First-principles data

Within r2SCAN, Sr2NiMoO6 (I4/m) is found to have an enthalpy of formation of -2.53 eV/atom. In the lab, it shows a formation enthalpy of -2418 kJ/mol (powder, 298.15 K, drop solution calorimetry).
Within PBE, LaCoPd4 (P4/mmm, tetragonal) is found to have an enthalpy of formation of -0.45 eV/atom.
RbIr2O6 (Fd-3m, cubic) was studied in PBE, where its magnetic moment equals 0.11 Bohr magnetons per atom.
Within r2SCAN, SrTi(BO3)2 (R-3c) is found to have an enthalpy of formation of -3.05 eV/atom.
Within PBE, HfVGe (I4/mmm, tetragonal) is found to have a mean atomic volume of 16.7 A^3/atom.
CoMnTe (F-43m) was studied in PBE, where its largest local moment equals 3.46 Bohr magnetons, its μ_0M_s equals 0.93 T, its abs((N_↑ − N_↓)/(N_↑ + N_↓)) at EF equals 100 % and its energy advantage of parallel spin alignment over the best alternative arrangement equals 140 meV per magnetic atom.
WCoSi (Imma) was studied in r2SCAN, where its modulus of rigidity equals 188.3 GPa.
hexagonal Laves phase ScOs2 was studied in r2SCAN, where its magnetic moment equals 0.00 Bohr magnetons per atom.
Within vdW-DF-cx, AlOCl (Pmmn) is found to have an enthalpy of formation of -2.52 eV/atom. When AlOCl (Pmmn) is measured, the formation enthalpy is -794.8 kJ/mol (powder, 298 K, solution calorimetry).
RuRhGaGe2 (Pcca, orthorhombic) was studied in mBJ, where its calculated mBJ band gap indirectness (E_dir − Eg) equals 0.02 eV.
BaCu2HfSe4 (C2/m, monoclinic) was studied in r²SCAN+rVV10, where its calculated bandgap energy equals 0.28 eV.
Within r²SCAN+U+rVV10, MnZr6I12 (R-3, rhombohedral) is found to have a density of 5.52 g/cm3 and a formation energy with respect to competing phases of 59 meV atom⁻¹.
Within r2SCAN, LiFeCoGe (F-43m) (no spin) is found to have a mean atomic volume of 10.8 A^3/atom.
Within HSE06, NaNd2RuO6 (P21/c) (remark: 4f levels left out) is found to have a calculated smallest direct gap of 2.88 eV.
WMo4B3 (I4/mcm) was studied in PBE, where its mean atomic volume equals 11.9 A^3/atom.
Within r²SCANh, Ti7F27 (C2) is found to have an enthalpy of formation of -3.66 eV/atom.
Within r²SCAN+rVV10, CrSbS3 (chromium antimony trisulfide) (Pnma, orthorhombic) is found to have a mean atomic volume of 20.3 A^3/atom.
Within r2SCAN, Tl2HgI4 (P21, monoclinic) is found to have a magnetic moment of 0.00 Bohr magnetons per atom.
Within r²SCAN+rVV10, KH2PO4 (monobasic potassium phosphate) (P1, triclinic) is found to have a magnetic moment of 0.00 Bohr magnetons per atom.
Within r2SCAN, Ra2MgReO6 (Fm-3m, cubic) is found to have a magnetic moment of 0.10 Bohr magnetons per atom.
GdTi2B6 (Pmma, orthorhombic) was studied in PBE, where its density equals 5.87 g/cm3, its cohesive energy Ec equals 6.55 eV/atom and its density of states at the Fermi level equals 0.27 per eV per atom.
Within r²SCAN+rVV10, Rb3TlBr6 (R-3c, rhombohedral) is found to have an enthalpy of formation of -1.42 eV/atom.
Within PBE, Ba2ScTaS6 (P21/c) is found to have a magnetic moment of 0.00 Bohr magnetons per atom.
Within PBE, colquiriite-type LiSrGaF6 (P-31c) is found to have a density of 3.71 g/cm3, a formation energy with respect to competing phases of -28 meV atom⁻¹ and a cohesive energy Ec of 4.59 eV/atom.
CoTeI (P3m1, trigonal) was studied in HSE06, where its calculated smallest direct gap equals 1.76 eV.
Within r2SCAN, Cr2SbO6 (P42/mnm, tetragonal) is found to have an enthalpy of formation of -2.03 eV/atom.
Sc3Pt3BeSi2 (P-62m) was studied in r2SCAN, where its density equals 9.26 g/cm3, its formation energy with respect to competing phases equals 5 meV atom⁻¹, its cohesive energy Ec equals 5.86 eV/atom and its density of states at the Fermi level equals 0.47 per eV per atom.
Within PBE, AgBaHoTe3 (Cmcm, orthorhombic) is found to have an enthalpy of formation of -1.26 eV/atom.
Ba2SiO4 (dibarium silicate) (Cmcm, orthorhombic) was studied in r2SCAN, where its enthalpy of formation equals -3.18 eV/atom. As measured, Ba2SiO4 (Pnma) has a formation enthalpy of -544.8 kcal/mol.
Sr3Al2Ge2 (Immm, orthorhombic) was studied in PBE, where its density equals 3.83 g/cm3, its formation energy with respect to competing phases equals -45 meV atom⁻¹, its cohesive energy Ec equals 3.25 eV/atom and its density of states at the Fermi level equals 0.28 per eV per atom.
YAgAs (P4/nmm) was studied in r2SCAN, where its magnetic moment equals 0.00 Bohr magnetons per atom.
Within HSE06, Na2PtAs (Cmcm, orthorhombic) is found to have a calculated bandgap energy of 0.00 eV.